First-principles data

With DFT-r2SCAN, we obtain for K2 Na1 O9 Ta3 (P-3m1) a direction-averaged optical dielectric constant of 4.828, a long-wavelength refractive index n∞ averaged over polarisation directions of 2.197 and a refractive index difference ne − no of -0.003.
With DFT-r2SCAN, we obtain for Al5 Cu1 Zr1 (P4/mmm) a phonon-limited basal-plane resistivity at room temperature of 29.59 μΩ·cm, a phonon-limited electrical resistivity ρc at room temperature of 41.19 μΩ·cm, a dimensionless electron–phonon coupling λel-ph of 0.972 and a conduction-electron mean free path at room temperature of 3.894 nm.
Calculations on Ag3 La1 Pt2 (P6/mmm) with BLYP yield an average volume per atom of 22 Å³/atom.
With DFT-PBEsol, we obtain for PdNiGe (P4/nmm) (+1% uniaxial strain along [001]) a density of states within about 0.2 eV of the Fermi energy of 0.175 states/eV per atom, a direction-averaged Drude plasma frequency of 3.272 eV, a ħω_p,ab of 3.309 eV, an intraband plasma frequency ωp (E ∥ c) of 3.199 eV, a mean ρ0 × λ over crystal directions of 28.42 10⁻¹⁶ Ω m² and a ρ0λ within the basal plane of 26.76 10⁻¹⁶ Ω m².
With DFT-PBEsol, we obtain for Ga1 Pd1 Zr1 (P-6m2) (fixed NbPdGa cell) a phonon-limited basal-plane resistivity at room temperature of 41.22 μΩ·cm, a phonon-limited electrical resistivity ρc at room temperature of 10.33 μΩ·cm, a dimensionless electron–phonon coupling λel-ph of 0.457 and a conduction-electron mean free path at room temperature of 5.627 nm.
Calculations on Ti2PtNiGe2 (R3m) with DFT-r2SCAN yield a calculated VBM–CBM gap of 0.9 eV.
Measurements on unstrained S3 Zr1 (monoclinic S3 Zr1 type, P21/m) find a highest zone-centre phonon of 527 cm⁻¹ (Raman spectroscopy). Calculations on S3 Zr1 (P21/m) (ε_[100] = -2%, uniaxial) with r²SCAN+D3(BJ) (remark: without LO-TO splitting) yield a highest optical phonon frequency at Γ of 538 1/cm.
With DFT-r2SCAN, we obtain for Mg3CdB8 (P6/mmm) a formation enthalpy of 0.0 eV per atom.
Calculations on S1 Sc2 Si1 (R-3m) with BEEF-vdW yield a lowest zone-center optical phonon frequency (negative if imaginary) of 182.2 1/cm.
Calculations on Cu4 Zn5 (I4/mmm) (at 8 GPa) with HSEsol yield a density of states within about 0.2 eV of the Fermi energy of 0.170 states/eV per atom.
With r²SCAN+SOC, we obtain for Cu1 F3 (C2/m) a magnetic moment of 0.5 μ_B/atom.
With DFT-r2SCAN, we obtain for KB2BiO6 (R-3) (remark: doubtful) a directionally averaged hole effective mass (harmonic mean) of 4.038 m₀.
Calculations on Ag1 In1 Sn1 (Pmc21) with DFT-PBEsol yield a formation enthalpy of 0.0 eV per atom.
Calculations on Ge1 Si3 Sn6 (R3m) (ε_[11-20] = -0.5%, uniaxial) with DFT-PBEsol (remark: without LO-TO splitting) yield a highest optical phonon frequency at Γ of 355 1/cm.
Calculations on Cu2 Sn1 (Fm-3m) with PET-OMat-S (machine-learned potential) yield a lowest zone-center optical phonon frequency (negative if imaginary) of 112.0 1/cm.
With DFT-PBEsol, we obtain for ScAu2Ga (Fm-3m) an average volume per atom of 17 Å³/atom.